Mo2SSe3 [P3m1, trigonal] (+3% biaxial strain parallel to (0001), zero out-of-plane strain) was studied in rev-vdW-DF2, where its strain energy Es equals 23.54 meV atom⁻¹ and its mean in-plane stress (negative in compression) equals 6.164 GPa.
Within LDA, Ga6P2AsSb3 [P3m1] (-1% biaxial strain in the (0001) plane) is found to have a volume of 24 A^3/atom.
CaTiIrGa [F-43m, cubic] was studied in HLE16, where its birefringence n∥ − n⊥ relative to the optic axis equals 0.000.
BI3 [P6_3/m, hexagonal] (pressure: 6 GPa) was studied in r2SCAN+D3(BJ), where its computed VBM–CBM gap equals 2.2 eV.
Rb2TiBrCl5 [I4mm, tetragonal] was studied in r2SCAN, where its volume equals 29 A^3/atom.
Within r2SCAN+SOC, PbGa2 [I4/mmm, tetragonal] (remark: doubtful: it relaxed to a cell whose proportions differ from the given one's by over 8%) is found to have a volume of 23 A^3/atom.
Within MACE-MPA-0 (machine-learned potential), Ru5Ni2Si2Ge2 [P3m1] (remark: without LO-TO splitting) is found to have a highest phonon wavenumber at q = 0 (without LO–TO splitting) of 320 cm-1.
Within r2SCAN, In5BAs6 [Pm, monoclinic] ((001) biaxial strain, ε = -1%) is found to have a computed VBM–CBM gap of 0.0 eV.
Within PBEsol, La2Rh4FeAs3 [P-4m2, tetragonal] is found to have a magnetic moment of 0.3 μB/atom.
Ta6WMo [I4/mmm, tetragonal] ((110) biaxial strain, ε = -0.5%) was studied in EAM (force field), where its strain energy Es equals 0.683 meV atom⁻¹ and its mean in-plane stress (negative in compression) equals -1.283 GPa.
Ta3V2CN4 [P3m1, trigonal] was studied in PBEsol, where its elastic stiffness c33 equals 851.8 GPa, its elastic stiffness c44 equals 214.2 GPa, its Voigt-Reuss-Hill Poisson ratio ν_VRH equals 0.225, its polycrystalline longitudinal sound velocity equals 7.342 km s⁻¹, its transverse acoustic velocity vT in polycrystalline form equals 4.373 km s⁻¹ and its Debye temperature from elastic constants equals 670.8 K.
Within rSCAN, AgF2H [R-3m, rhombohedral] ((0001) biaxial strain, ε = +1%) is found to have an electron band mass of 0.56 m₀.
Within r2SCAN, Sr2HfNbSe6 [P4/mmm, tetragonal] is found to have a density of electronic states g(E) within roughly 0.2 eV on either side of the Fermi level of 0.271 states/eV per atom.
Within HSE06, Pb3Zn2Te5 [Cm, monoclinic] is found to have a computed VBM–CBM gap of 0.7 eV.
Within r2SCAN, Mn3Pt4Ni4 [Immm, orthorhombic] ((001) biaxial strain, ε = -0.75%) (remark: not the ground state) is found to have a magnetic moment of 1.4 μB/atom.
orthorhombic Ti3Sn ((001) biaxial strain, ε = -3%) was studied in HSE06, where its computed VBM–CBM gap equals 0.0 eV.
Within PBEsol, Cs2SnCl5Br [I4mm, tetragonal] (remark: without LO-TO splitting) is found to have a highest phonon wavenumber at q = 0 (without LO–TO splitting) of 292 cm-1.
CsRb3Gd4O8 [R-3m, rhombohedral] was studied in HSE12, where its K0 equals 83 GPa.
CsNaLiSb [P2_1/m, monoclinic] was studied in PBEsol (remark: without LO-TO splitting), where its highest phonon wavenumber at q = 0 (without LO–TO splitting) equals 472 cm-1.
Ba2Pt3AgSn4 [P-4m2] was studied in r2SCAN, where its formation energy per atom equals -0.8 eV per atom.
Within LDA+SOC, an isolated sheet of Al2SeS (with the lattice vectors of Ga2SeS) is found to have a mh* (harmonic average over directions) of 2.442 m₀.
Na3BrI2 [Imm2] was studied in PBEsol, where its volume equals 41 A^3/atom.
C6H5N3OSe [P21] (at 6 GPa) was studied in N12 (remark: doubtful), where its mh* (harmonic average over directions) equals 5.404 m₀.
Within AFQMC, cubic CaZrO3 is found to have a volume of 14 A^3/atom. Experiment gives it a volume of 12.99 Å³/atom (diffraction).
Within CHGNet 0.3.0 (machine-learned potential), B11 TiAu [P4/nmm, tetragonal] (uniaxial strain ε = +1.6% along [001]) (remark: doubtful: it relaxed to a cell whose proportions differ from the given one's by over 8%) is found to have a strain energy Es of 0.813 meV atom⁻¹ and a longitudinal stress in uniaxial tension (+) or compression (−) of 0.971 GPa.
SrCl2 [P63/mmc] was studied in PET-OMAD-S+D3(BJ) (machine-learned potential), where its formation energy per atom equals -2.6 eV per atom. In experiments on SrCl2 (Fm-3m), the formation enthalpy is -829 kJ/mol (298 K).
Within PBEsol0, C8H4Cl2N2 [C2/c, monoclinic] (pressure: 1 GPa) is found to have a computed lowest direct band-gap energy E_dir of 4.178 eV.
Within HSE06, Mg7P3 [P63mc] is found to have a computed VBM–CBM gap of 0.0 eV.
Hf6ScGaN [F-43m] was studied in PET-OMat-S (machine-learned potential), where its formation energy per atom equals -0.5 eV per atom.
Ge7Si [Cm, monoclinic] (uniaxial strain ε = +2.25% along [100]) was studied in r2SCAN, where its strain energy Es equals 5.198 meV atom⁻¹ and its longitudinal stress in uniaxial tension (+) or compression (−) equals 3.494 GPa.
Within HSE06+D3, AsOFCl2 [P21/c] is found to have a computed VBM–CBM gap of 5.0 eV.
Ce2Au2O2TeS [Imma] was studied in r2SCAN, where its density of electronic states g(E) within roughly 0.4 eV on either side of the Fermi level equals 0.739 states/eV per atom, its spin polarisation near the Fermi level equals 70.07 % and its maximum spin magnetic moment on a single atom equals 0.617 μ_B.